## NbWHf2O8 in Immm
PBEsol results
calculated density: 8.810 g/cm3
average nearest-neighbor distance ⟨d_NN⟩: 2.026 Å
lattice constant a: 6.120 Å
cell parameter along the b axis: 6.775 Å
lattice constant c: 6.924 Å
average distance from the Hf site to its 6 nearest neighbors: 2.067 Å

## Al2GaYN4 in P-42m, #111, constrained to the ScGaAl2N4 lattice
HSE06 results
calculated band-gap energy: 3.47 eV

## WGeC2 in P3m1, #156
SCAN results
near-Fermi-level density of states (DOS, window half-width ≈ 0.2 eV): 0.225 states/eV per atom
mean carrier speed at the Fermi energy: 5.488 10⁵ m/s

## SnCd3Se4 in Cmmm, #65
vdW-DF-cx results
near-Fermi-level density of states (DOS, window half-width ≈ 0.2 eV): 0.144 states/eV per atom

## rhombohedral Sb, (0001) plane strained biaxially by -1%
MACE-MPA-0 (machine-learned potential) results
remark: without LO-TO splitting
highest Γ-point phonon frequency: 166 cm-1
experimental value: unstrained Sb (rhombohedral beta-antimony, R-3m): highest zone-centre phonon 150.1 cm⁻¹ (Raman microscopy)

## ordered Sc0.125In0.875N in C2/m, #12, -3% axial strain along [001] at fixed cross-section
PET-OMat-S (machine-learned potential) results
strain energy: 11.04 meV per atom
stress along the uniaxial loading direction (positive for tension): -9.548 GPa

## W3MoSe8 in Pmm2, -0.75% biaxial strain in the (010) plane
vdW-DF results
harmonic average of the effective mass of holes over crystal directions: 0.876 mₑ

## SnHfSr2O6 in Fm-3m, #225
PBE results
harmonic average of the effective mass of holes over crystal directions: 1.240 mₑ

## SiSn in P3m1, -2% biaxial strain in the (11-20) plane
PBE results
near-Fermi-level density of states (DOS, window half-width ≈ 0.2 eV): 0.152 states/eV per atom
strain energy: 7.121 meV per atom
average in-plane normal stress (+ tensile, − compressive): -2.092 GPa

## AsNbO4 in Cmmm, #65
PBEsol results
bulk modulus K: 165 GPa

## Pb2ZrTiO6 in Pmm2, -0.8% biaxial strain in the (001) plane
PBEsol results
calculated band-gap energy: 2.26 eV

## FeRu in Pm-3m, #221
LDA results
ΔH_f: 0.24 eV per atom

## HfHgNSb in P3m1, #156
PET-MAD-S 1.6 (machine-learned potential) results
remark: without LO-TO splitting
highest Γ-point phonon frequency: 694 cm-1

## NiCoMn2 in Pmmm, #47, 4 GPa
PW91 results
near-Fermi-level density of states (DOS, window half-width ≈ 0.4 eV): 1.264 states/eV per atom
highest spin magnetic moment among all atomic sites: 2.304 μB

## Sc3Al2N5 in Immm, -1% biaxial strain in the (001) plane
PBEsol results
mean atomic volume: 10.0 Å³/atom

## fct PtFe
PBE results
near-Fermi-level density of states (DOS, window half-width ≈ 0.2 eV): 0.617 states/eV per atom
mean carrier speed at the Fermi energy: 5.213 10⁵ m/s
spin polarization around the Fermi energy: -36.44 %
highest spin magnetic moment among all atomic sites: 2.827 μB
experimental value: ordered moment 2.8 μB (for Fe, by neutron diffraction, on a bulk sample)

## ordered In0.5Ga0.5Se in R3m, #160
PBE+D3(BJ) results
elastic modulus C33: 35.71 GPa
elastic modulus C44: 10.48 GPa

## ZrCu in Cm, #8, (010) plane strained biaxially by -3%
PBEsol results
near-Fermi-level density of states (DOS, window half-width ≈ 0.2 eV): 1.024 states/eV per atom
strain energy: 18.94 meV per atom
average in-plane normal stress (+ tensile, − compressive): -6.135 GPa

## dhcp Al, 3 GPa
LDA results
softest optical mode frequency at q = 0 (negative if unstable): 92.63 cm-1

## NbWV2O8 in Cmm2, +2.4% biaxial strain in the (100) plane, other dimensions held
SevenNet-0 (machine-learned potential) results
remark: doubtful: it relaxed to a cell whose proportions differ from the given one's by over 8%
strain energy: 19.15 meV per atom
average in-plane normal stress (+ tensile, − compressive): 10.40 GPa

## Co in Fm-3m, #225, FM spin arrangement
LDA results
total magnetic moment per atom: 1.54 μ_B/atom
experimental value: Co (fcc, Fm-3m): saturation moment per atom 1.7 μB (approximate value)

## Ti3Cu2TeP6O24 in R3, #146, (0001) plane strained biaxially by +1.5%
PET-MAD-S 1.6+D3(BJ) (machine-learned potential) results
strain energy: 3.100 meV per atom
average in-plane normal stress (+ tensile, − compressive): 2.677 GPa

## SbGaSe2Te in Cm, #8, (100) plane strained biaxially by +2%
r²SCAN+D3(BJ) results
remark: doubtful
near-Fermi-level density of states (DOS, window half-width ≈ 0.2 eV): 0.107 states/eV per atom

## ordered Sn0.5Si0.5O2 in Cmmm, #65, (010) plane strained biaxially by +0.5%
PBEsol results
softest optical mode frequency at q = 0 (negative if unstable): 144.7 cm-1
orientationally averaged electronic relative permittivity ε_r,∞: 4.128
static refractive index n(0) averaged over directions: 2.032